1. AgTlZn2H6 (space group P4/mmm), at 5 GPa: GGA-PBEsol volume per atom 9.6 Å³ per atom
2. ordered PbS0.8Se0.2 (space group I4/mmm): r²SCAN volume per atom 27.0 Å³ per atom
3. Ag3BO3 (space group R32), uniaxial [0001] strain of -2.4%: PET-OMat-S (machine-learned potential) volume per atom 13.8 Å³ per atom; vs measured: unstrained Ag3BO3 (R32): volume 13.59 Å³/atom (diffraction)
4. ordered Mg0.75Zn0.25O (space group Cmmm): PET-OMat-S (machine-learned potential) volume per atom 9.8 Å³ per atom